{"formula": "B2BaHfO6", "sg": "R-3, #148", "xc": "LC-ωPBE", "mean atomic volume [A^3/atom]": 12.9, "observed": "B2BaHfO6 (R3c): volume = 13.00 Å³/atom (295 K, diffraction)"}
{"formula": "Al2CuPt3", "sg": "P3m1, #156", "xc": "HSE", "theoretical band gap [eV]": 0.00}
{"formula": "Ca4Ag3Ge", "sg": "R-3m", "case": "+1.6% uniaxial strain along [11-20], other dimensions held", "xc": "r²SCAN", "average nearest-neighbour interatomic distance [angstrom]": 3.127, "shortest Ge–neighbor distance in the first coordination shell [angstrom]": 3.127, "distance from germanium to the furthest atom in its first coordination sphere [angstrom]": 3.176}
{"formula": "Rb2AgBr7", "sg": "I4/mmm", "xc": "vdW-DF-C09", "theoretical band gap [eV]": 0.56}
{"formula": "LiAc2OsSe6", "sg": "Fm-3m", "xc": "SevenNet-0 (machine-learned potential)", "mean atomic volume [A^3/atom]": 24.5}
{"formula": "C17H10FN3O2", "sg": "P-1, #2", "case": "at 3 GPa", "xc": "rVV10", "theoretical band gap [eV]": 2.09}
{"formula": "CuLa4PdZn2", "sg": "P-6m2, #187", "xc": "rVV10", "theoretical density [g/cc]": 6.458, "average nearest-neighbour interatomic distance [angstrom]": 2.883, "lattice parameter along the a axis [angstrom]": 4.534, "average La-site bond length (6 nearest neighbors) [angstrom]": 3.148}
{"formula": "CdO6Sn3Zn2", "sg": "Cmm2, #35", "xc": "rev-vdW-DF2", "mean atomic volume [A^3/atom]": 17.6}
{"formula": "Al6IrNi4Rh", "sg": "I4mm, #107", "xc": "DFT-LDA", "remark": "doubtful: it includes the strain energy of another functional's geometry", "formation energy per atom [eV/atom]": -0.80}
{"formula": "AgAuLa2Mg4", "sg": "Amm2, #38", "xc": "HSE", "density of states N(E) averaged over approximately E_F ± 0.4 eV [states/eV per atom]": 0.485}
{"formula": "CrAl3", "sg": "I4/mmm", "case": "+1% uniaxial strain along [001]", "xc": "DFT-LDA", "remark": "not the ground state", "theoretical band gap [eV]": 0.00}
{"formula": "Cr2Ir", "sg": "Cmcm, #63", "xc": "mBEEF", "remark": "doubtful: the average over energy may be far from the value at the Fermi level itself, and can even change the other way", "density of states N(E) averaged over approximately E_F ± 0.2 eV [states/eV per atom]": 1.070}
{"formula": "gamma-N4Si3", "xc": "DD-RSH-CAM", "theoretical band gap [eV]": 5.48, "observed": "band gap = 5.05 eV"}
{"formula": "Bi2GaSr", "sg": "P4/mmm, #123", "xc": "WC", "density of states N(E) averaged over approximately E_F ± 0.2 eV [states/eV per atom]": 0.376, "mean Fermi speed [10⁵ m/s]": 8.422}
{"formula": "S9Sb2Si3", "sg": "P63/m, #176", "case": "-2% biaxial strain in the (0001) plane", "xc": "rev-vdW-DF2", "electron effective mass [m_e]": 0.79}
{"formula": "In2Y2B3N7", "sg": "Imm2", "xc": "r²SCAN", "hole conductivity effective mass (directional harmonic mean) [m_e]": 0.601}
{"formula": "Pb3S4Se2Sn3", "sg": "P3m1, #156", "xc": "DFT-LDA", "remark": "doubtful: the gap is so narrow that the bands may be inverted", "electron effective mass [m_e]": 0.13}
{"formula": "In2Mg5Pd", "sg": "I4/mmm, #139", "case": "-0.5% biaxial strain in the (001) plane", "xc": "r²SCAN", "lattice parameter along the a axis [angstrom]": 6.176, "length of lattice vector c [angstrom]": 8.406, "theoretical density [g/cc]": 4.740, "average nearest-neighbour interatomic distance [angstrom]": 3.030, "shortest Mg–neighbor distance in the first coordination shell [angstrom]": 3.030, "distance from magnesium to the furthest atom in its first coordination sphere [angstrom]": 3.088}
{"formula": "AlMgNbRu", "sg": "F-43m, #216", "xc": "PET-OMat-S (machine-learned potential)", "G_H [GPa]": 66.34, "Hill-averaged Young's modulus [GPa]": 173.4, "elastic tensor component C11 [GPa]": 201.1, "elastic tensor component C12 [GPa]": 123.8, "elastic tensor component C44 [GPa]": 95.31, "VRH Poisson's ratio": 0.307}
{"formula": "As6Cu4N12O", "sg": "I-43m, #217", "case": "at 9 GPa", "xc": "HSE", "magnetization M [μB per atom]": 0.17}
{"formula": "Pb8S5Se3", "sg": "C2/m, #12", "case": "C2/m order with 46% unlike pairs", "xc": "SOGGA11", "remark": "doubtful: the gap is so narrow that the bands may be crossed or inverted", "theoretical band gap [eV]": 0.12}
{"formula": "Ta2V3W", "sg": "R-3m", "case": "+1% biaxial strain in the (11-20) plane", "xc": "DFT-LDA", "E_strained − E_unstrained [meV per atom]": 3.048, "direction-averaged in-plane stress σ_ip (positive for tension) [GPa]": 3.252}
{"formula": "C4HClN2S2", "sg": "P21/c, #14", "case": "at 0.5 GPa", "xc": "DFT-LDA", "mean atomic volume [A^3/atom]": 14.2, "observed": "C4HClN2S2 (P21/c) at ambient pressure: volume = 16.40 Å³/atom (100 K, diffraction)"}
{"formula": "C2Ge3PbSi14", "sg": "Pm, #6", "case": "+2% biaxial strain in the (100) plane, other dimensions held", "xc": "r²SCAN", "E_strained − E_unstrained [meV per atom]": 10.93, "direction-averaged in-plane stress σ_ip (positive for tension) [GPa]": 4.350}
{"formula": "CS2", "sg": "P42/mnm, #136", "case": "at 2 GPa", "xc": "r2SCAN+rVV10", "lattice parameter along the a axis [angstrom]": 4.872, "length of lattice vector c [angstrom]": 5.567, "theoretical density [g/cc]": 1.913, "average nearest-neighbour interatomic distance [angstrom]": 1.548, "mean first-shell distance at the S site [angstrom]": 1.548, "observed": "CS2 (phase not stated) at ambient pressure: density = 1.5539 g/cm³ (157.5 K)"}
{"formula": "C5N4", "sg": "R3c", "case": "+3% biaxial strain in the (11-20) plane, other dimensions held", "xc": "HSE06+D3", "theoretical band gap [eV]": 7.74}
{"formula": "beta-W", "case": "+1% uniaxial strain along [111]", "xc": "AM05", "remark": "doubtful: the average over energy may be far from the value at the Fermi level itself, and can even change the other way", "density of states N(E) averaged over approximately E_F ± 0.2 eV [states/eV per atom]": 0.358}
{"formula": "Ba2GaNbO6", "sg": "P4/mmm", "case": "-0.8% uniaxial strain along [100]", "xc": "HSE", "softest optical mode frequency at q = 0 (negative if unstable) [cm^-1]": -127.2}
{"formula": "F6PbZr", "sg": "Cmme, #67", "xc": "WC", "hole conductivity effective mass (directional harmonic mean) [m_e]": 0.898}
{"formula": "Sn2Te6Ti", "sg": "R-3, #148", "case": "R3 order with 67% unlike pairs", "xc": "rev-vdW-DF2", "remark": "doubtful: it relaxed to a cell whose proportions differ from the given one's by over 8%", "formation energy per atom [eV/atom]": -0.29}
{"formula": "Ca5CrSe6", "sg": "C2/m, #12", "xc": "PBEsol+DMFT", "theoretical band gap [eV]": 0.66}
{"formula": "SnV2W3", "sg": "Cmmm, #65", "xc": "SG4", "formation energy per atom [eV/atom]": 0.18}